Simulation summary

GGA-PBE predicts that Al1 Ga1 In2 Sb4 (space group Pm) has a lattice constant a of 6.434 Å, a lattice constant b of 4.539 Å, a lattice constant c of 9.096 Å, a density of 5.085 g/cm³ and a mean distance to the nearest neighbour of 2.735 Å.
GGA-PBE predicts that Zr4WC5 (space group R-3m) has a lattice constant a of 3.274 Å, a lattice constant c of 40.15 Å, a density of 8.137 g/cm³ and a mean distance to the nearest neighbour of 2.299 Å.
GGA-PBEsol predicts that Ge2 N8 Si3 Sn1 (space group Pm) (biaxially strained by +2.4% in the (001) plane) has a lattice constant a of 8.042 Å, a lattice constant b of 3.117 Å, a lattice constant c of 7.960 Å, a density of 4.441 g/cm³, a mean distance to the nearest neighbour of 1.786 Å and a shortest distance from N to its first shell of neighbours of 1.689 Å.
GGA-PBEsol gives Co8 Nb1 Ta1 Ti2 (space group R3m) (under 5 GPa pressure) a lattice constant a of 4.645 Å, a lattice constant c of 22.74 Å, a density of 9.860 g/cm³, a mean distance to the nearest neighbour of 2.426 Å, a shortest distance from Co to its first shell of neighbours of 2.303 Å and a longest distance from Co to its first shell of neighbours of 2.798 Å.
GGA-PBEsol gives Ni2 S1 Sc2 Sn1 (space group R3m) (biaxially strained by -1% in the (0001) plane) a lattice constant a of 4.119 Å, a lattice constant c of 20.33 Å, a density of 5.970 g/cm³, a mean distance to the nearest neighbour of 2.440 Å, a shortest distance from S to its first shell of neighbours of 2.342 Å and a longest distance from S to its first shell of neighbours of 2.960 Å.
GGA-PBE gives In3 P2 Sb1 (space group I-4m2) (biaxially strained by -0.5% in the (110) plane) a lattice constant a of 4.398 Å, a lattice constant c of 18.31 Å, a density of 4.954 g/cm³, a mean distance to the nearest neighbour of 2.647 Å, a shortest distance from P to its first shell of neighbours of 2.614 Å and a longest distance from P to its first shell of neighbours of 2.617 Å.
GGA-PBE predicts that Sr2ZrO4 (space group Pbam) (+0.5% biaxial strain in the (010) plane) has a lattice constant a of 6.120 Å, a lattice constant b of 10.30 Å, a lattice constant c of 3.421 Å, a density of 5.090 g/cm³, a mean distance to the nearest neighbour of 2.238 Å and a shortest distance from Sr to its first shell of neighbours of 2.510 Å.
rev-vdW-DF2 predicts that Ga1 Ge2 Sb1 Te5 (space group P3m1) (biaxially strained by +0.75% in the (0001) plane) has a lattice constant a of 4.224 Å, a density of 6.319 g/cm³, a mean distance to the nearest neighbour of 2.934 Å, a shortest distance from Te to its first shell of neighbours of 2.796 Å and a longest distance from Te to its first shell of neighbours of 3.196 Å.
GGA-PBE predicts that C1 N1 Nb2 (space group Imma) (-1% axial strain in the [100] direction) has a lattice constant a of 4.385 Å, a lattice constant b of 4.463 Å, a lattice constant c of 17.98 Å, a density of 7.998 g/cm³, a mean distance to the nearest neighbour of 2.185 Å and a shortest distance from C to its first shell of neighbours of 2.173 Å.
GGA-PBE gives Ag2 O3 Se3 V2 (space group R3) (under 4 GPa pressure) a lattice constant a of 5.855 Å, a lattice constant c of 16.00 Å, a density of 6.318 g/cm³, a mean distance to the nearest neighbour of 2.195 Å and a mean distance from the V site to its 3 nearest neighbours of 1.821 Å.
GGA-PBEsol gives Ge1 O4 Sn1 (space group Cmmm) a lattice constant a of 6.450 Å, a lattice constant b of 6.562 Å, a lattice constant c of 3.060 Å, a density of 6.547 g/cm³, a mean distance to the nearest neighbour of 1.929 Å and a shortest distance from Ge to its first shell of neighbours of 1.883 Å.
GGA-PBE gives Ge2CO6 (space group C222) a lattice constant a of 5.082 Å, a lattice constant b of 8.589 Å, a lattice constant c of 5.532 Å, a density of 3.484 g/cm³, a mean distance to the nearest neighbour of 1.552 Å and a shortest distance from C to its first shell of neighbours of 1.392 Å.
GGA-PBEsol predicts that iron monoantimonide (space group Cmcm) (biaxially strained by +0.5% in the (001) plane) has a lattice constant a of 3.985 Å, a lattice constant b of 6.846 Å, a lattice constant c of 4.960 Å, a density of 8.718 g/cm³, a mean distance to the nearest neighbour of 2.542 Å and a shortest distance from Fe to its first shell of neighbours of 2.480 Å. Experiment gives unstrained FeSb (hexagonal, P63/mmc) a density of 8.05 g/cm³ (X-ray diffraction).
GGA-PBEsol gives Al1 Li2 Ni1 O4 (space group C2/m) (biaxially strained by +0.75% in the (001) plane) a lattice constant a of 9.691 Å, a lattice constant b of 2.864 Å, a lattice constant c of 4.836 Å, a density of 4.119 g/cm³, a mean distance to the nearest neighbour of 1.930 Å and a shortest distance from Ni to its first shell of neighbours of 1.913 Å.
GGA-PBE gives Si2GeSn (space group P3m1) a lattice constant a of 4.092 Å, a lattice constant c of 6.818 Å, a density of 4.157 g/cm³ and a mean distance to the nearest neighbour of 2.477 Å.
GGA-PBE predicts that MoSi2-type OsAl2 (biaxially strained by +1.6% in the (001) plane) has a lattice constant a of 3.235 Å, a lattice constant c of 8.251 Å, a density of 9.394 g/cm³, a mean distance to the nearest neighbour of 2.653 Å, a shortest distance from Os to its first shell of neighbours of 2.653 Å and a longest distance from Os to its first shell of neighbours of 3.235 Å. In the lab, unstrained OsAl2 (I4/mmm) shows a = 3.162, c = 8.302 Å.
rev-vdW-DF2 gives Br3 Ge4 Sb3 (space group P2_1/m) a lattice constant a of 10.31 Å, a lattice constant b of 4.063 Å, a lattice constant c of 14.07 Å, a density of 5.107 g/cm³, a mean distance to the nearest neighbour of 2.674 Å and a β of the conventional cell of 98.70 °.
r²SCAN gives HfTa2C3 (space group P-3m1) a lattice constant a of 3.191 Å, a lattice constant c of 15.68 Å, a density of 13.85 g/cm³ and a mean distance to the nearest neighbour of 2.249 Å.
GGA-PBE gives Co9 Ge3 Pr2 (space group C2/c) a lattice constant a of 12.83 Å, a lattice constant b of 7.277 Å, a lattice constant c of 9.633 Å and a β of the conventional cell of 116.2 °.
GGA-PBEsol gives In2 N5 Sc3 (space group C2/m) (+0.5% axial strain in the [001] direction) a lattice constant a of 10.66 Å, a lattice constant b of 3.218 Å, a lattice constant c of 7.872 Å, a density of 6.117 g/cm³, a mean distance to the nearest neighbour of 2.237 Å and a shortest distance from Sc to its first shell of neighbours of 2.204 Å.
GGA-PBEsol gives AlB2-type titanium diboride (space group P6/mmm) a lattice constant a of 3.018 Å, a lattice constant c of 3.185 Å, a density of 4.592 g/cm³, a mean distance to the nearest neighbour of 1.949 Å, a shortest distance from B to its first shell of neighbours of 1.742 Å and a longest distance from B to its first shell of neighbours of 1.742 Å. Experiment gives it a = 3.03, c = 3.21 Å (AlB2 type) and a density of 4.52 g/cm³ (AlB2 type, X-ray density).
GGA-PBEsol gives F4 K1 Na1 Ni1 (space group I4mm) a lattice constant a of 3.961 Å, a lattice constant c of 12.34 Å, a density of 3.374 g/cm³, a mean distance to the nearest neighbour of 2.105 Å, a shortest distance from Na to its first shell of neighbours of 2.393 Å and a longest distance from Na to its first shell of neighbours of 2.808 Å.
GGA-PBE gives magnesium germanium nitride (space group P-6m2) a lattice constant a of 3.539 Å, a lattice constant c of 4.181 Å, a density of 4.575 g/cm³ and a mean distance to the nearest neighbour of 2.043 Å. Experiment gives MgGeN2 (Pna21) a density of 4.41 g/cm³ (X-ray density, X-ray powder diffraction).
GGA-PBE predicts that Fe6 Ge6 Zr1 (space group P6/mmm) (without spin polarization) has a lattice constant a of 5.059 Å, a lattice constant c of 7.828 Å, a density of 8.252 g/cm³ and a mean distance to the nearest neighbour of 2.461 Å. Experimentally, Fe6 Ge6 Zr1 (P6/mmm) has a = 5.041, c = 8.027 Å (diffraction).